| Crystal | Space group | Case | Theory | Remark | Result | experiment |
|---|---|---|---|---|---|---|
| TiVO4 | Pc | +2.25% shear strain between [001] and [010] | PBEsol | - | mean density of states in a window of roughly ±0.4 eV centred on EF 0.378 states/eV per atom; spin polarization P close to the Fermi level 82.19 %; maximum site-projected spin moment 0.972 μB; elastic strain energy 2.523 meV/atom; tangential stress 3.601 GPa | - |
| SnTe | - | sheet, uniaxial ΔL/L0 = -1.5% along the in-plane direction orthogonal to a shortest lattice vector | HSE06@PBE | doubtful: the k-points may have missed a band edge, or a crossing of bands | ionization potential (IP) 3.90 eV | - |
| ordered AlSe0.75S0.25 | P3m1 | - | PBE+D3(BJ) | - | elastic tensor component C13 9.68 GPa; elastic tensor component C33 37.43 GPa; elastic tensor component C44 8.56 GPa | - |
| In3GaSe3S | P3m1 | (0001) in-plane biaxial strain of +1% | PET-MAD-S 1.6+D3(BJ) (machine-learned potential) | - | elastic strain energy 1.571 meV/atom; half-trace of the in-plane stress tensor (compression negative) 0.902 GPa | - |
| Pt4Pd2GeSi2 | Immm | [010] axis strained uniaxially by +1.5% | PBEsol | - | mean density of states in a window of roughly ±0.2 eV centred on EF 0.300 states/eV per atom; elastic strain energy 1.373 meV/atom; uniaxial stress σ (positive in tension) 1.919 GPa | - |
| Ga7BAs8 | Pm | - | PET-OMAD-S (machine-learned potential) | - | average volume per atom 21.3 Å³ per atom | - |
| ZrTaTi6Si8 | Pmm2 | - | SevenNet-l3i5 (machine-learned potential) | - | average volume per atom 15.4 Å³ per atom | - |
| SbNbCl4I4 | Pmmm | - | SCAN | doubtful: the cells may differ in a second way, such as a distortion that only some of them made, so their differences needn't come from the stated change | mean density of states in a window of roughly ±0.4 eV centred on EF 0.254 states/eV per atom | - |
| Sc3BTl | Pm-3m | - | PBEsol | - | mean density of states in a window of roughly ±0.2 eV centred on EF 0.906 states/eV per atom | - |
| La2Co3AuSi4 | P-4m2 | - | PBE | doubtful: it includes the strain energy of another functional's geometry | formation energy -0.64 eV per atom | - |
| AlGa2N3 | P3m1 | - | PBE | - | D_calc 5.064 g/cm³; mean nearest-neighbour distance 1.934 angstrom; lattice parameter along the a axis 3.182 angstrom; cell parameter along the c axis 7.795 angstrom; mean Al-site bond distance (CN = 4) 1.923 angstrom | - |
| HfZrSnO6 | P3m1 | external pressure of 5 GPa | PBE | - | relative volume change -2.149 % | - |
| rutile TiO2 | P42/mnm | - | PBE0 | - | computed Eg (direct) 4.082 eV | smallest direct gap = 3.2 eV (rutile) |
| Sn2CGe | P-4m2 | - | PBE | - | mean density of states in a window of roughly ±0.2 eV centred on EF 0.185 states/eV per atom; Fermi-surface average of vF 3.830 10⁵ m/s | - |
| ordered Ge1.5Si1.5N4 | Pm | (100) in-plane biaxial strain of -1.5% | PBE | - | computed Eg (direct) 3.238 eV | - |
| Cs2ZnBr4 | Pnma | - | HSE06@PBE | - | computed Eg (direct) 5.063 eV | - |
| ordered Sc2Se1.5Te1.5 | - | sheet | r2SCAN | doubtful | CBM effective mass 0.55 m_0 | - |
| TaSbSe5 | I4mm | - | MACE-MPA-0 (machine-learned potential) | - | average volume per atom 47.3 Å³ per atom | - |
| TaNbN | Cm | (001) in-plane biaxial strain of +1.5% | PBE | - | mean density of states in a window of roughly ±0.2 eV centred on EF 0.367 states/eV per atom | - |
| wurtzite Si0.5Ge0.5 | - | (0001) in-plane biaxial strain of -0.8% | PBE | - | average volume per atom 21.8 Å³ per atom | - |
| WGeSi | Cmmm | (001) in-plane biaxial strain of +1.2% | r2SCAN | - | mean density of states in a window of roughly ±0.2 eV centred on EF 0.164 states/eV per atom | - |
| Cr2MnFe | P4/mmm | - | LAK | - | magnetic moment per atom 0.69 μB/atom | - |
| Pb2LaNbO6 | Pmm2 | [001] axis strained uniaxially by -3% | PBEsol | - | lattice parameter along the a axis 3.988 angstrom; lattice constant b 7.998 angstrom; cell parameter along the c axis 5.289 angstrom; D_calc 7.305 g/cm³; mean nearest-neighbour distance 2.077 angstrom; minimum first-shell distance around Pb 2.302 angstrom | - |
| Ta | Im-3m | - | r2SCAN | - | compression modulus 204 GPa | bulk modulus = 200 GPa |
| Hf3Ni2Si3 | Cmcm | (010) in-plane biaxial strain of +1.6% | PBEsol | - | mean density of states in a window of roughly ±0.4 eV centred on EF 0.542 states/eV per atom; elastic strain energy 6.694 meV/atom; half-trace of the in-plane stress tensor (compression negative) 4.446 GPa | - |
| Ag2CoGeO4 | P-3m1 | - | r2SCAN+rVV10 | - | mean density of states in a window of roughly ±0.2 eV centred on EF 0.303 states/eV per atom | - |
| Mg2SnS3 | Immm | - | MACE-MPA-0+D3(BJ) (machine-learned potential) | - | formation energy -1.15 eV per atom | - |
| ZrVSe4 | Pc | (001) in-plane biaxial strain of -2.4% | PBEsol | - | lattice parameter along the a axis 6.085 angstrom; lattice constant b 6.169 angstrom; cell parameter along the c axis 6.687 angstrom; D_calc 6.139 g/cm³; mean nearest-neighbour distance 2.500 angstrom; minimum first-shell distance around Se 2.383 angstrom | - |
| ordered Mo0.5W0.5Te2 | P-6m2 | - | LDA | doubtful | directionally averaged hole effective mass (harmonic mean) 1.196 m_0 | - |
| SnSeTe | - | sheet, +3.6% equibiaxial in-plane strain | LDA | - | lowest Γ-point phonon frequency excluding acoustic modes (imaginary reported as negative) 82.80 cm⁻¹ | - |
| ZrMoN2 | R-3m | [0001]–[11-20] shear strain: +2.25% | PBE | - | mean nearest-neighbour distance 2.207 angstrom; minimum first-shell distance around Zr 2.220 angstrom; distance from Zr to its farthest first-shell neighbor 2.256 angstrom | - |
| MnFe3 | P4/mmm | - | LDA | - | magnetic moment per atom 1.68 μB/atom | - |